Calculated properties

* alpha-quartz GeO2, neutral Li in an interstitial position (Li_i), 27-atom cell: PBEsol largest shift of a host atom 0.181 Å
* BAl2As2Sb (#44): PBEsol volume 21.2 Å³ per atom
* monoclinic InGaO3 (C2/m), (100) surface, 6.4 Å film: PBEsol ionization energy 6.82 eV
* cubic BP (110) surface, 20.9 Å film: HSE06@PBE electron affinity 4.73 eV
* Ga3P2N (#9): PBE+D3(BJ) (remark: doubtful: it includes the strain energy of another functional's geometry) formation energy -0.35 eV per atom
* manganosite (MnO), (110) facet, 9.4 Å film: PET-OMat-S (machine-learned potential) (remark: not the ground state) surface energy 1.35 J/m²
* BiNaS2 (#166): revPBE+D3(BJ) theoretical band gap 1.55 eV; vs lab value: BiNaS2 (alloy, Fm-3m): band gap = 1.4 eV (nanostructure, optical absorption)
* HfZrO4 (P21/c), (001) surface, 8.0 Å film: HSE06@PBE ionization energy 7.53 eV
* GaBSb2 (R3m): PBE theoretical band gap 0.00 eV
* C54-TiSi2 (001) surface, 10.7 Å film: PBE work function 3.68 eV; vs lab value: TiSi2 (Fddd): work function = 3.95 eV
* SnZrBa2O6 (#123), O-site N (N_O) (next to 2 Sn), 8.33% N: LDA theoretical widest gap near the Fermi level 2.384 eV, theoretical gap between filled and empty levels 0.000 eV; vs lab value: undoped BaZr0.5Sn0.5O3 (alloy, Pm-3m): band gap = 4.2 eV (UV-vis diffuse reflectance at room temperature)
* zinc-blende GaP (F-43m), (110) surface, 15.4 Å film: PBE surface energy 0.74 J/m²; vs lab value: surface energy = 1.5 J/m² (single crystal, (110) face, indentation bend fracture)
* SnSi5 (Imm2): PBEsol (remark: doubtful: the gap is so narrow that the bands may be inverted) hole mass (harmonic mean over directions) 0.189 m_e
* SnAlScPbO6 (#146): SevenNet-0 (machine-learned potential) elastic Debye temperature 426.8 K
* hexagonal ReB2 (10-10) surface (#194), 7.6 Å film: r2SCAN density of states within about 0.2 eV of the Fermi level 0.286 states/eV per atom
* HgCdSTe (#156): Stillinger-Weber (force field) (remark: without LO-TO splitting) highest zone-center phonon 347 cm⁻¹
* AgLi2Sb (100) surface (#63), 8.1 Å film: PBE ionization energy 3.45 eV
* AlGa2PAs2 (#44): PBEsol lattice constant a 3.958 Å, lattice constant b 11.87 Å, lattice constant c 5.590 Å, density 4.392 g/cm³, mean distance to the nearest neighbour 2.393 Å, shortest distance between two atoms 2.362 Å
* NbYO4 (#13): rVV10 electron effective mass 1.87 electron masses
* ZrSiC2 (11-20) surface (#156), 6.6 Å film: PBE (remark: doubtful: the cells may differ in a second way, such as a distortion that only some of them made, so their differences needn't come from the stated change) electron affinity 3.00 eV
* Li2Cu2SeTe (P4mm), Br substituting for Te, 1 in 4: r2SCAN lattice constant a 3.931 Å, lattice constant c 6.786 Å, mean distance from the doped site to its 9 nearest neighbours 2.897 Å, change in volume per atom -0.073 %
* PtZrS2Se2 (#6), two-dimensional (2D) nanosheet, 4 layers: PBE0@PBE (remark: doubtful) ionization energy 5.96 eV
* SnSiO4 (010) surface (#65), 9.8 Å film: PBE0@PBE theoretical band gap 3.62 eV
* AlInP2 (010) surface (#8), 6.0 Å film: PBEsol ionization energy 5.64 eV
* SnGe5N8 (R-3m), C substituting for N (next to 4 Ge), 1 in 16: LDA (remark: doubtful) net spin moment of the cell 0.375 μB, largest spin moment on one atom 0.070 μB
* Ni2Pt2GeSi3 (#6): PBEsol lattice constant a 5.383 Å, lattice constant b 3.475 Å, lattice constant c 5.847 Å
* CuNaBaO2 (#15): PBE density 4.695 g/cm³, mean distance to the nearest neighbour 2.073 Å, lattice constant b 7.931 Å, lattice constant c 6.681 Å, mean distance from Na to its 2 nearest neighbours 2.288 Å
* CoFe3 (100) surface (#51), 4.0 Å film: PET-OMat-S (machine-learned potential) surface energy 2.44 J/m²
* Mg3ICl5 (#157), two-dimensional (2D) nanosheet, 2 layers: LDA theoretical band gap 4.75 eV
* ZnHg2Te2S (#8): Stillinger-Weber (force field) volume 28.7 Å³ per atom
* Ga2Li3 (10-11) surface (#166), 10.9 Å film: PBEsol work function 3.07 eV
* TiSb2 (I4/mcm), (101) surface, 10.8 Å film: PBEsol surface energy 1.09 J/m²